Simulation summary

[DFT-LDA] 3R-WS2 in R3m: elastic constant C33 = 58.24 GPa, elastic constant C44 = 26.07 GPa, Poisson's ratio (Hill average) = 0.203
[DFT (PBEsol)] PdSi2 in I4/mcm: elastic constant C33 = 231.6 GPa, elastic constant C44 = 17.32 GPa, Poisson's ratio (Hill average) = 0.388, longitudinal speed of sound in a polycrystal = 5.729 km/s, transverse speed of sound in a polycrystal = 2.450 km/s, elastic Debye temperature = 336.8 K
[PBE+D3(BJ)] TaTiSe₄ in P-6m2, hexagonal: elastic constant C33 = 63.09 GPa, elastic constant C44 = 20.10 GPa, Poisson's ratio (Hill average) = 0.225
[DFT (PBEsol)] AlScO₃ in P3m1, trigonal: elastic constant C33 = 68.09 GPa, elastic constant C44 = 33.87 GPa, Poisson's ratio (Hill average) = 0.270, longitudinal speed of sound in a polycrystal = 6.824 km/s, transverse speed of sound in a polycrystal = 3.830 km/s, elastic Debye temperature = 569.6 K; vs experiment: AlScO3 (perovskite, Pnma): longitudinal speed of sound 10.08 km/s (isotropic aggregate), transverse speed of sound 5.72 km/s (isotropic aggregate)
[DFT (PBEsol)] ThPd₄Al₈ in I4/mmm, tetragonal: elastic constant C33 = 249.6 GPa, elastic constant C44 = 64.06 GPa, Poisson's ratio (Hill average) = 0.267, longitudinal speed of sound in a polycrystal = 5.846 km/s, transverse speed of sound in a polycrystal = 3.296 km/s, elastic Debye temperature = 431.2 K
[DFT (PBE)] Rb₂PtCl₄ in P4/mmm, tetragonal: elastic constant C33 = 20.72 GPa, elastic constant C44 = 6.07 GPa, Poisson's ratio (Hill average) = 0.252, longitudinal speed of sound in a polycrystal = 2.364 km/s, transverse speed of sound in a polycrystal = 1.361 km/s, elastic Debye temperature = 138.0 K
[r2SCAN meta-GGA] LaSnPb₂ in P4/mmm, tetragonal: elastic constant C33 = 73.16 GPa, elastic constant C44 = 29.25 GPa, Poisson's ratio (Hill average) = 0.312, longitudinal speed of sound in a polycrystal = 2.999 km/s, transverse speed of sound in a polycrystal = 1.567 km/s, elastic Debye temperature = 169.1 K
[r2SCAN meta-GGA] CaMgTi2P4 in P4/mmm: elastic constant C33 = 221.2 GPa, elastic constant C44 = 47.44 GPa, Poisson's ratio (Hill average) = 0.251, longitudinal speed of sound in a polycrystal = 7.215 km/s, transverse speed of sound in a polycrystal = 4.158 km/s, elastic Debye temperature = 524.9 K
[DFT (PBEsol)] HfGeO₄ in P-42₁m, tetragonal: elastic constant C33 = 477.3 GPa, elastic constant C44 = 117.1 GPa, Poisson's ratio (Hill average) = 0.279, longitudinal speed of sound in a polycrystal = 6.861 km/s, transverse speed of sound in a polycrystal = 3.799 km/s, elastic Debye temperature = 568.7 K
[DFT (PBE)] Ta₂NbC₃ in I4/mmm, tetragonal: elastic constant C33 = 688.5 GPa, elastic constant C44 = 168.7 GPa
[rVV10] WSe₂ in P6₃/mmc, hexagonal, using the WS₂ cell parameters: elastic constant C33 = 173.4 GPa, elastic constant C44 = 44.74 GPa, Poisson's ratio (Hill average) = 0.251; vs experiment: WSe2 (2H, P63/mmc): C33 52.1 GPa (few layers, 300 K, Raman spectroscopy with linear chain analysis), C44 18.6 GPa (few layers, 300 K, Raman spectroscopy with linear chain analysis)
[DFT (PBEsol)] beta-BaCu₂S₂: elastic constant C33 = 126.2 GPa, elastic constant C44 = 30.98 GPa, Poisson's ratio (Hill average) = 0.303, longitudinal speed of sound in a polycrystal = 4.563 km/s, transverse speed of sound in a polycrystal = 2.424 km/s, elastic Debye temperature = 306.2 K
[DFT (PBE)] WRe₃ in P4/mmm, tetragonal: elastic constant C33 = 455.1 GPa, elastic constant C44 = 183.1 GPa, Poisson's ratio (Hill average) = 0.338, longitudinal speed of sound in a polycrystal = 5.065 km/s, transverse speed of sound in a polycrystal = 2.508 km/s, elastic Debye temperature = 338.6 K; vs experiment: WRe3 (α-Mn type, I-43m): Debye temperature 348 K (calorimetric)
[AM05] WMoN2 in P3m1: elastic constant C33 = 681.4 GPa, elastic constant C44 = 47.03 GPa
[PBE+D3] NaLaS2 in R-3m, at 4.5 GPa: elastic constant C33 = 71.70 GPa, elastic constant C44 = 35.67 GPa
[DFT (PBEsol)] Cs₂ZnS₂O₆ in R-3m, rhombohedral: elastic constant C33 = 18.72 GPa, elastic constant C44 = 18.83 GPa, Poisson's ratio (Hill average) = 0.243, longitudinal speed of sound in a polycrystal = 3.609 km/s, transverse speed of sound in a polycrystal = 2.103 km/s, elastic Debye temperature = 272.6 K